According to HSEsol, MnGeO₃ (space group Pbca) has a μ_spin(Mn) of 4.18 μB. When it is measured, the ordered moment is 4.37 μB (orthopyroxene (enstatite type), for Mn, 1.1 K, first Mn sublattice, neutron diffraction). According to LAK, rutile MnF2 (space group P42/mnm) has a μ_spin(Mn) of 4.24 μB. As measured, it has an ordered moment of 4.98 μB (rutile, for Mn, extrapolated to 0 K). According to r2SCAN meta-GGA, Mn3Sn (space group P63/mmc) has a μ_spin(Mn) of 3.85 μB. When it is measured, the ordered moment is 3 μB (hexagonal, AB-stacked breathing kagome, for Mn, neutron diffraction). According to revTPSS, MnSiO₃ clinopyroxene has a μ_spin(Mn) of 4.11 μB. According to PBE0, hexagonal MnPtGa has a μ_spin(Mn) of 4.32 μB. According to r²SCAN0, chalcopyrite MnGeP₂ has a μ_spin(Mn) of 4.30 μB. At the revTPSS level, spessartine garnet Mn₃Al₂Si₃O₁₂ shows a μ_spin(Mn) of 4.27 μB. According to LAK, Mn2Mo3O8 (space group P63mc) has a μ_spin(Mn) of 4.14 μB and a μ_spin(Mo) of 0.01 μB. In the lab, Mn2Mo3O8 (P63mc) shows an ordered moment of 4.2 μB (for Mn, 2 K, neutron powder diffraction). At the revPBE+D3 level, pyrophanite (MnTiO₃) (remark: D3 may have made this false) shows a μ_spin(Mn) of 3.92 μB. As measured, it has an ordered moment of 4.55 μB (powder, for Mn, 4.2 K, neutron diffraction). According to r²SCAN+U, Mn3O4 (space group I41/amd) has a μ_spin(Mn) of 4.03 μB. Measurements on it find an ordered moment of 4.34 μB (hausmannite, for Mn, 4.7 K, tetrahedral A site). According to optB88-vdW, Cu2Sb-type Mn₂Sb has a μ_spin(Mn) of 3.31 μB. In the lab, it shows an ordered moment of 2.13 μB (Cu2Sb type, for Mn, site M(I)). At the rVV10 level, hauerite (MnS₂) shows a μ_spin(Mn) of 1.05 μB. When it is measured, the ordered moment is 5 μB (pyrite, for Mn). At the r²SCAN+D4 level, Heusler Ru2MnGa (space group Fm-3m) shows a μ_spin(Mn) of 2.99 μB. At the vdW-DF2 level, MnPS₃ (space group C2/m) shows a μ_spin(Mn) of 4.25 μB. As measured, MnPS3 (C2/m) has an ordered moment of 4.43 μB (monoclinic layered, antiferromagnetic, for Mn, neutron powder diffraction). At the AM05 level, BaMn2As2 (space group I4/mmm) shows a μ_spin(Mn) of 3.06 μB. Measurements on it find an ordered moment of 3.88 μB (tetragonal ThCr2Si2-type, for Mn, 10 K, neutron powder diffraction). According to GGA-PBE, thortveitite-type Mn₂P₂O₇ has a μ_spin(Mn) of 4.15 μB. According to rev-vdW-DF2, β-MnS (space group F-43m) has a μ_spin(Mn) of 3.76 μB. In the lab, it shows an ordered moment of 5 μB (β, zinc blende, for Mn). According to r2SCAN meta-GGA, spinel MnV₂O₄ has a μ_spin(Mn) of 3.89 μB. Measurements on it find an ordered moment of 4.2 μB (for Mn, roughly, at 5 K, by neutron diffraction, on a powder). According to r²SCAN+D4, MnI2 (space group P-3m1) has a μ_spin(Mn) of 4.54 μB. Measurements on MnI2 (P-3m1) find an ordered moment of 4.6 μB (CdI2 type, for Mn, helimagnetic phase). According to MS2, α-MnMoO₄ has a μ_spin(Mn) of 4.02 μB. At the LAK level, MnSO₄ (space group Cmcm) shows a μ_spin(Mn) of 4.24 μB. In the lab, it shows an ordered moment of 4.8 μB (for Mn, 4.2 K, neutron powder diffraction). At the DFT-LDA level, MnPSe₃ (space group R3̄) shows a μ_spin(Mn) of 1.74 μB. In the lab, it shows an ordered moment of 4.666 μB (layered rhombohedral, powder, for Mn, 15 K, neutron magnetic PDF). At the DFT-LDA level, Na₂MnGe₂Se₆ (space group I4/mcm) shows a μ_spin(Mn) of 3.89 μB. According to revPBE, half-Heusler MnPtSn (space group F4̄3m) has a μ_spin(Mn) of 3.85 μB. Experimentally, it has an ordered moment of 3.52 μB (cubic half-Heusler, for Mn, 2 K, powder neutron diffraction). According to BLYP, Nowotny chimney-ladder Mn₁₅Si₂₆ has a μ_spin(Mn) of 0.19 μB. At the DFT-LDA level, cubic Cs₂KMnF₆ shows a μ_spin(Mn) of 3.10 μB. At the RPBE level, cubic perovskite TlMnCl₃ shows a μ_spin(Mn) of 4.37 μB. In experiments on TlMnCl3 (phase not stated), the ordered moment is 4.7 μB (for Mn, 77 K). At the DFT-LDA level, K₂Mn(SO₄)₂·2H₂O (space group P1̄) shows a μ_spin(Mn) of 4.04 μB. According to vdW-DF2, rock salt MnO (space group Fm3̄m) has a μ_spin(Mn) of 4.10 μB. Measurements on it find an ordered moment of 4.7 μB (rock-salt, for Mn). According to r²SCAN+D3, CsMnBr₃ (space group P6₃/mmc) has a μ_spin(Mn) of 4.47 μB. Measurements on CsMnBr3 (P63/mmc) find an ordered moment of 3.5 μB (CsNiCl3 type, for Mn, 4.5 K). At the BEEF-vdW level, Pb2MnO4 (space group P-421c) shows a μ_spin(Mn) of 2.45 μB. According to DFT-LDA, Sm₂Mn₃Sb₄S₁₂ (space group C2/m) (remark: 4f moments left out) has a μ_spin(Mn) of 3.73 μB.